Calculated properties

Formula	Symmetry	System	Theory	Remark	Work function [eV]	observed
CoNi2Si6	Immm	(001) surface, 5.7 Å film	PBEsol	-	5.11	-
Ti$_2$O (dititanium oxide)	-	slab cut parallel to the (10$\bar{1}$0) plane, about 10 Å thick, with Co for the outermost Ti	PW91	-	3.74	-
Pt2Mo-type VNi2	Immm	(010) surface, 8.8 Å film	optB86b-vdW	-	4.70	-
hexagonal MoN (molybdenum mononitride)	P6$_3$/mmc	(11$\bar{2}$0) facet, 7.1 Å film	PBE	-	4.23	MoN (phase not stated): work function = 5.33 eV (capacitor top electrode material)
orthorhombic PdAu$_2$ intermetallic	Cmcm	(001) facet, 6.2 Å film	PBE	-	5.21	-
alpha-zirconium	-	(10$\bar{1}$0) facet, 16.5 Å film	PBE	-	3.78	Zr (P63/mmc): work function = 4.05 eV (thermionic)
TiSi2	-	(001) film, about 11 Å thick	LDA	-	3.94	-
tetragonal LaPt$_2$GeSi	P4/nmm	(100) facet, 4.4 Å film	PBEsol	-	4.17	-
orthorhombic iron cobalt boride (FeCoB)	Fmmm	(110) facet, 7.1 Å film	PBEsol	-	4.54	-
orthorhombic CoNiGeSi	Pmc2$_1$	(010) facet, 17.7 Å film	AM05	-	3.97	-
HfZrTi2N2	Cmmm	(100) surface, 10.4 Å film	optB88-vdW	-	3.67	-
monoclinic Ag$_3$O$_4$ (silver(II,III) oxide)	P2$_1$/c	(010) facet, 13.9 Å film	PBE	-	6.16	-
t-tellurium	-	(0001) facet, 8.0 Å film	PBEsol+D3	-	4.91	Te (A8, P3121): work function = 4.73 eV (thermionic)
hexagonal molybdenum nickel phosphide (Mo$_2$Ni$_3$P)	P6$_3$/mmc	(10$\bar{1}$0) facet, 8.1 Å film	LDA	-	5.04	-
rhombohedral platinum telluride (PtTe)	R$\bar{3}$m	freestanding sheet, 3 layers	PBE+D3(BJ)	-	4.51	-
omega-titanium	-	(10$\bar{1}$0) facet, 6.6 Å film	PBE	-	3.58	Ti (hcp, P63/mmc): work function = 4.33 eV
tetragonal titanium ruthenium oxide (TiRuO$_4$)	P$\bar{4}$2$_1$m	(100) facet, 7.0 Å film	LDA	-	6.50	-
indium lead telluride (InPbTe$_2$)	-	slab cut parallel to the (110) plane, about 13 Å thick ({100} on the underlying cubic axes)	PBEsol	-	4.36	-
Nb3TiO8	Cmmm	(010) surface, 6.9 Å film	PBE	-	4.08	-
6R-tantalum disulfide	R3m	freestanding sheet, 3 layers	r2SCAN+D3(BJ)-ATM+SOC	-	6.04	TaS2 (P63/mmc): work function = 5.6 eV
monoclinic Si$_4$C$_3$Ge	Cm	(010) facet, 4.8 Å film	PBEsol	doubtful	5.12	-
monoclinic NiAl$_3$ (nickel trialuminide)	C2/m	(010) facet, 8.3 Å film	PBEsol	-	4.34	-
NiAs$_2$ (nickel diarsenide)	-	slab cut parallel to the (001) plane, about 9 Å thick, with Pd for the outermost Ni	rev-vdW-DF2	-	5.01	-
AgSc	-	(110) film, about 7 Å thick	PBE	-	3.54	-